First-principles data

FeSi-type ruthenium monosilicide [P213], neutral Ru vacancy (V_Ru), cell size N_atoms = 32
functional: DFT-HSE06
calculated maximum bandgap in the neighbourhood of the Fermi energy: 0.674 eV
calculated gap between the highest occupied and lowest unoccupied levels: 0.000 eV
experiment: undoped RuSi (P213): band gap 0.26 eV (electrical transport)

thortveitite-type scandium disilicate
functional: DFT-HSE06
calculated maximum bandgap in the neighbourhood of the Fermi energy: 6.309 eV
calculated gap between the highest occupied and lowest unoccupied levels: 6.309 eV

LaAgF4 [R-3m]
functional: DFT-PBE
calculated maximum bandgap in the neighbourhood of the Fermi energy: 2.615 eV
calculated gap between the highest occupied and lowest unoccupied levels: 2.615 eV

rhombohedral tungsten disulphide
functional: PBE+D3(BJ)
calculated maximum bandgap in the neighbourhood of the Fermi energy: 0.902 eV
calculated gap between the highest occupied and lowest unoccupied levels: 0.902 eV
experiment: optical gap 2.07 eV (3R)

ordered In0.5Ga0.5Se, ultrathin sheet, biaxial strain ε∥ = +2%
functional: HSE06@PBE
calculated maximum bandgap in the neighbourhood of the Fermi energy: 2.038 eV
calculated gap between the highest occupied and lowest unoccupied levels: 2.038 eV

aluminum antimonide
functional: mBJ
calculated maximum bandgap in the neighbourhood of the Fermi energy: 1.773 eV
calculated gap between the highest occupied and lowest unoccupied levels: 1.773 eV
experiment: band gap 1.6 eV (zincblende, 0 K)

β-silicon nitride, C dopant on a N site (C_N) (site 1 of 2), 1/24 substitution
functional: HSE06@PBE
calculated maximum bandgap in the neighbourhood of the Fermi energy: 2.827 eV
calculated gap between the highest occupied and lowest unoccupied levels: 2.291 eV
cell spin magnetic moment: 1 Bohr magnetons
maximum local spin moment: 0.225 Bohr magnetons
experiment: undoped Si3N4 (amorphous): band gap 5.0 eV (stoichiometric)

ordered W0.5Mo0.5Se2 [P-6m2], neutral Mo-on-W antisite defect (Mo_W), cell size N_atoms = 24
functional: MS2
calculated maximum bandgap in the neighbourhood of the Fermi energy: 0.880 eV
calculated gap between the highest occupied and lowest unoccupied levels: 0.880 eV
experiment: W0.5Mo0.5Se2 (monolayer, P63/mmc): optical gap 1.57 eV (monolayer, 300 K, photoluminescence)

SiGe [R-3m]
functional: DFT-PBEsol
calculated maximum bandgap in the neighbourhood of the Fermi energy: 0.235 eV
calculated gap between the highest occupied and lowest unoccupied levels: 0.235 eV
experiment: Si0.5Ge0.5 (alloy, amorphous): optical gap 1.45 eV (film, hydrogenated a-Si,Ge:H, about 50 at.% Ge, glow discharge, Tauc plot)

ordered Sc0.5Al0.5N [P3m1], neutral Sc-on-Al antisite defect (Sc_Al), cell size N_atoms = 36
functional: DFT-PBEsol
calculated maximum bandgap in the neighbourhood of the Fermi energy: 3.218 eV
calculated gap between the highest occupied and lowest unoccupied levels: 3.218 eV

m-hafnium dioxide
functional: DFT-PBE
calculated maximum bandgap in the neighbourhood of the Fermi energy: 4.115 eV
calculated gap between the highest occupied and lowest unoccupied levels: 4.115 eV
experiment: band gap 5.8 eV (monoclinic)

Al3NO3 [R-3m], Ge substituting for N, 1 in 4
functional: DFT-r2SCAN
calculated maximum bandgap in the neighbourhood of the Fermi energy: 0.778 eV
calculated gap between the highest occupied and lowest unoccupied levels: 0.000 eV

rhenium nitride tetrachloride [I4], C dopant on a N site (C_N), 1/4 substitution
functional: DFT-HSE06
calculated maximum bandgap in the neighbourhood of the Fermi energy: 0.541 eV
calculated gap between the highest occupied and lowest unoccupied levels: 0.000 eV
cell spin magnetic moment: 1 Bohr magnetons
maximum local spin moment: 0.255 Bohr magnetons

ordered Mg0.5Zn0.5O [Cmmm], neutral Zn vacancy (V_Zn), cell size N_atoms = 32
functional: DFT-PBEsol
calculated maximum bandgap in the neighbourhood of the Fermi energy: 2.091 eV
calculated gap between the highest occupied and lowest unoccupied levels: 0.000 eV
experiment: Mg0.5Zn0.5O (alloy): band gap 4.5 eV (film)

ordered In0.5Ga0.5P0.75As0.25 [R3m]
functional: r2SCANh
calculated maximum bandgap in the neighbourhood of the Fermi energy: 0.782 eV
calculated gap between the highest occupied and lowest unoccupied levels: 0.782 eV

InScN2 [Cm], Ge substituting for N (site 2 of 6), 1 in 18
functional: RPBE
remark: doubtful: the moment doesn't fit the electron count, so bands are partly filled on this k-mesh
calculated maximum bandgap in the neighbourhood of the Fermi energy: 0.713 eV
calculated gap between the highest occupied and lowest unoccupied levels: 0.000 eV

ScGe2SbTe5 [P3m1], neutral O interstitial (O_i), cell size N_atoms = 36
functional: r2SCAN+rVV10
calculated maximum bandgap in the neighbourhood of the Fermi energy: 0.508 eV
calculated gap between the highest occupied and lowest unoccupied levels: 0.508 eV

SnSiO4 [Cmmm], neutral Sn-on-Si antisite, under +0.8% of biaxial strain in the (001) plane ({001} on the underlying tetragonal axes), 24-atom cell
functional: HSE06@PBE
calculated maximum bandgap in the neighbourhood of the Fermi energy: 4.096 eV
calculated gap between the highest occupied and lowest unoccupied levels: 4.096 eV

ordered CdS0.25Se0.75 [P3m1]
functional: HSE06@PBE
calculated maximum bandgap in the neighbourhood of the Fermi energy: 1.446 eV
calculated gap between the highest occupied and lowest unoccupied levels: 1.446 eV

LiCl [Immm], under +1.5% of biaxial strain in the (110) plane
functional: HSE06@PBE
calculated maximum bandgap in the neighbourhood of the Fermi energy: 7.695 eV
calculated gap between the highest occupied and lowest unoccupied levels: 7.695 eV
experiment: unstrained LiCl (Fm-3m): band gap 9.4 eV

ordered Mg0.25Zn0.75O [Pm-3m], neutral Mg-on-Zn antisite defect (Mg_Zn), cell size N_atoms = 32
functional: HSE06@PBE
calculated maximum bandgap in the neighbourhood of the Fermi energy: 2.957 eV
calculated gap between the highest occupied and lowest unoccupied levels: 2.957 eV
experiment: Mg0.25Zn0.75O (alloy, wurtzite, P63mc): band gap 3.8 eV (film, 300 K, optical absorption)

K4NaCl5 [I4/m], neutral H interstitial, 30-atom cell
functional: HSE06@PBE
calculated maximum bandgap in the neighbourhood of the Fermi energy: 3.799 eV
calculated gap between the highest occupied and lowest unoccupied levels: 3.799 eV
cell spin magnetic moment: 1 Bohr magnetons
maximum local spin moment: 0.238 Bohr magnetons

BaAg2TiS4 [I222], neutral Ti vacancy (V_Ti), cell size N_atoms = 32
functional: DFT-r2SCAN
calculated maximum bandgap in the neighbourhood of the Fermi energy: 0.498 eV
calculated gap between the highest occupied and lowest unoccupied levels: 0.498 eV

cesium bromide [I4/mmm], S dopant on a Br site (S_Br), -1.5% biaxial strain in the (001) plane, 1/16 doping
functional: DFT-HSE06
calculated maximum bandgap in the neighbourhood of the Fermi energy: 2.570 eV
calculated gap between the highest occupied and lowest unoccupied levels: 1.907 eV
cell spin magnetic moment: 1 Bohr magnetons
maximum local spin moment: 0.508 Bohr magnetons
experiment: undoped CsBr (CsCl type, Pm-3m): band gap 7.3 eV (mostly low-temperature values)